DFT results

HfZr2Si3N8 [P1, no. 1] by DFT (PBEsol) => average high-frequency dielectric constant 7.035, directionally averaged long-wavelength refractive index 2.652
Mg2CdZnS2O2 [Pm, no. 6] by DFT (PBEsol) (remark: doubtful) => average high-frequency dielectric constant 5.004, directionally averaged long-wavelength refractive index 2.237
Cd2AsP3 [C2, no. 5] by DFT (PBEsol) (remark: doubtful) => average high-frequency dielectric constant 12.68, directionally averaged long-wavelength refractive index 3.561
ScInN2 (scandium indium nitride) [P4/mmm, no. 123] by DFT-LDA (remark: doubtful) => average high-frequency dielectric constant 10.89, directionally averaged long-wavelength refractive index 3.300
Al5GaP6 (aluminum gallium phosphide) [P31m, no. 157] by DFT (PBE) => average high-frequency dielectric constant 8.539, directionally averaged long-wavelength refractive index 2.922
Ca2F3Br [R3m, no. 160] by DFT (PBEsol) => average high-frequency dielectric constant 2.725
Na3LiCl4 (sodium lithium chloride) [Pm-3m, no. 221] by BLYP => average high-frequency dielectric constant 2.569, directionally averaged long-wavelength refractive index 1.603, signed birefringence (n_ε − n_ω) 0.000
ZnSiN2 [P3m1, no. 156] by PBEsol+U (remark: doubtful) => average high-frequency dielectric constant 5.564
NaLi2CuTiSe4 [P-42m] by DFT (PBE) => average high-frequency dielectric constant 4.728, directionally averaged long-wavelength refractive index 2.174
AsI3 [R-3, no. 148] by PBE+D3(BJ) => average high-frequency dielectric constant 8.670, directionally averaged long-wavelength refractive index 2.944 [observed: electronic permittivity = 3.9 (along c), refractive index = 2.23 (hexagonal, at 589 nm, along c, approximate)]
Ge [P43212, no. 96] by DFT (PBEsol) (remark: doubtful) => average high-frequency dielectric constant 34.87, directionally averaged long-wavelength refractive index 5.905 [observed: Ge (cubic, Fd-3m): electronic permittivity = 16; Ge (diamond, Fd-3m): refractive index = 4 (300 K)]
Ba4Se3S [Pm-3m, no. 221] by DFT (PBE) => average high-frequency dielectric constant 5.114, directionally averaged long-wavelength refractive index 2.261, signed birefringence (n_ε − n_ω) 0.000
CsK3Pt2C4 (cesium potassium platinum carbide) [P3m1, no. 156] by DFT (PBE) (remark: doubtful) => average high-frequency dielectric constant 6.863
K3TaO8 (potassium tantalum oxide) [I-42m, no. 121] by DFT (PBEsol) => average high-frequency dielectric constant 2.759, directionally averaged long-wavelength refractive index 1.661, signed birefringence (n_ε − n_ω) 0.015
HfSiO4 [Cmmm] by DFT (PBEsol) => average high-frequency dielectric constant 4.319, directionally averaged long-wavelength refractive index 2.078 [observed: HfSiO4 (phase not stated): electronic permittivity = 3.8]
K2MgZnF6 (potassium magnesium zinc fluoride) [Fm-3m, no. 225] by DFT (PBE) => average high-frequency dielectric constant 2.168, directionally averaged long-wavelength refractive index 1.473, signed birefringence (n_ε − n_ω) 0.000
Zn4Te3S [P-43m, no. 215] by DFT (PBEsol) (remark: doubtful) => average high-frequency dielectric constant 8.542, directionally averaged long-wavelength refractive index 2.923
Rb2Sn2O3 (rubidium tin oxide) [R-3m, no. 166] by DFT (PBEsol) (remark: doubtful) => average high-frequency dielectric constant 5.246, directionally averaged long-wavelength refractive index 2.291
Na3Y3Se5S [Cm] by r2SCAN meta-GGA => average high-frequency dielectric constant 5.256, directionally averaged long-wavelength refractive index 2.293
CsRbO6Cl2 [R3m] by DFT (PBE) => average high-frequency dielectric constant 2.308, directionally averaged long-wavelength refractive index 1.519, signed birefringence (n_ε − n_ω) -0.116
alpha-PbO2-type GeO2 by DFT (PBEsol) => average high-frequency dielectric constant 4.538, directionally averaged long-wavelength refractive index 2.130 [observed: GeO2 (P42/mnm): electronic permittivity = 4.1 (in the basal plane); GeO2 (amorphous): refractive index = 1.62]
HfZrO4 [P21] by DFT (PBEsol) => average high-frequency dielectric constant 5.104, directionally averaged long-wavelength refractive index 2.259
zinc-blende CdTe [F-43m] by DFT (PBEsol) (remark: doubtful) => average high-frequency dielectric constant 9.828, directionally averaged long-wavelength refractive index 3.135 [observed: electronic permittivity = 7.1 (zincblende, 300 K), refractive index = 2.74 (single crystal, average index)]
Cu4IBr3 [P-43m, no. 215] by DFT (PBEsol) (remark: doubtful: differences from other cells or methods may come from unequal k-meshes, smearings or other settings) => average high-frequency dielectric constant 8.191, directionally averaged long-wavelength refractive index 2.862